Computed values

With SevenNet-0 (machine-learned potential), we obtain for LiOsSb2O6 in R3 a formation energy from the elements of -1.29 eV per atom.
Calculations on BaCr3O4 in Cmmm with DFT (PBEsol) (remark: not the ground state) yield a formation energy from the elements of -1.66 eV per atom.
Calculations on La2Ga2ZnCd in P-3m1 with r2SCAN meta-GGA yield a formation energy from the elements of -0.57 eV per atom.
With RPA@r2SCAN, we obtain for CdCoO2 in P4/mmm a formation energy from the elements of -0.99 eV per atom.
Calculations on VRuCoGa in P4mm with RPA@PBEsol (remark: doubtful: it includes the strain energy of another functional's geometry) yield a formation energy from the elements of -0.33 eV per atom.
Calculations on CoPdNiSi6 in P3m1 with DFT-LDA (remark: doubtful: it includes the strain energy of another functional's geometry) yield a formation energy from the elements of -0.46 eV per atom.
Calculations on RuGa2 in P4/mmm with PET-MAD-S 1.6 (machine-learned potential) yield a formation energy from the elements of -0.35 eV per atom. As measured, RuGa2 (Fddd) has a formation enthalpy of -123 kJ/mol (give or take 0.017, by direct synthesis calorimetry).
Calculations on Hf3Co2Ni3 in P-62m with AM05 (remark: doubtful: it includes the strain energy of another functional's geometry) yield a formation energy from the elements of -0.37 eV per atom.
With r2SCAN meta-GGA, we obtain for Zr3TiSb2As2 in P-6m2 (P3m1 configuration, 15% heteroatomic pairs) (remark: doubtful: a label or description may not fit the structure that was computed) a formation energy from the elements of -1.07 eV per atom.
With PET-OMat-S (machine-learned potential), we obtain for CsRbCdFeH6 in P3m1 a formation energy from the elements of -0.15 eV per atom.
Calculations on Ti4GeN2 in Cmcm with mBEEF (remark: doubtful: it includes the strain energy of another functional's geometry) yield a formation energy from the elements of -1.34 eV per atom.
Calculations on CdHgZn2S4 in P1 with N12 (remark: doubtful: it includes the strain energy of another functional's geometry) yield a formation energy from the elements of -0.52 eV per atom.
Calculations on Si3Ge7 in I-4m2 with DFT (PBEsol) yield a formation energy from the elements of 0.01 eV per atom.
Calculations on NbNi7 in Fm-3m with HSE06 hybrid DFT (remark: doubtful: it includes the strain energy of another functional's geometry) yield a formation energy from the elements of -0.02 eV per atom.
Calculations on NbMn4Co in F-43m with DFT (PBEsol) yield a formation energy from the elements of -0.04 eV per atom.
Calculations on Ag4CuIn in F-43m with MS-PBEl (remark: doubtful: it includes the strain energy of another functional's geometry) yield a formation energy from the elements of 0.22 eV per atom.
With r2SCAN+D3(BJ), we obtain for GeSe in Pmma a formation energy from the elements of -0.19 eV per atom. In experiments on GeSe (Pnma), the formation enthalpy is -50.3 kJ/mol, or -0.261 eV/atom (298.15 K, fluorine combustion calorimetry).
With TM, we obtain for BaSrAu2S2Cl2 in P4mm (remark: doubtful: it includes the strain energy of another functional's geometry) a formation energy from the elements of -1.36 eV per atom.
Calculations on Pd3In in Fm-3m with r2SCAN meta-GGA yield a formation energy from the elements of -0.46 eV per atom. Measurements on Pd3In (I4/mmm) find a formation enthalpy of -212.6 kJ/mol (powder, 320 K, liquid-tin solution calorimetry).
Calculations on Mn8P2Sb5As in Cm with HSE06 hybrid DFT (remark: doubtful: it includes the strain energy of another functional's geometry) yield a formation energy from the elements of 0.20 eV per atom.
With DFT-LDA, we obtain for AgAu4Sn in F-43m a formation energy from the elements of 0.07 eV per atom.
With MS0, we obtain for Ag2GeSSe2 in Cmc21 (remark: doubtful: it includes the strain energy of another functional's geometry) a formation energy from the elements of -0.17 eV per atom.
Calculations on CsLiZnF6 in P-31c with r2SCAN meta-GGA yield a formation energy from the elements of -2.17 eV per atom.
Calculations on Pd3Al2Sn3 in R-3m with PET-OMAD-S (machine-learned potential) yield a formation energy from the elements of -0.28 eV per atom.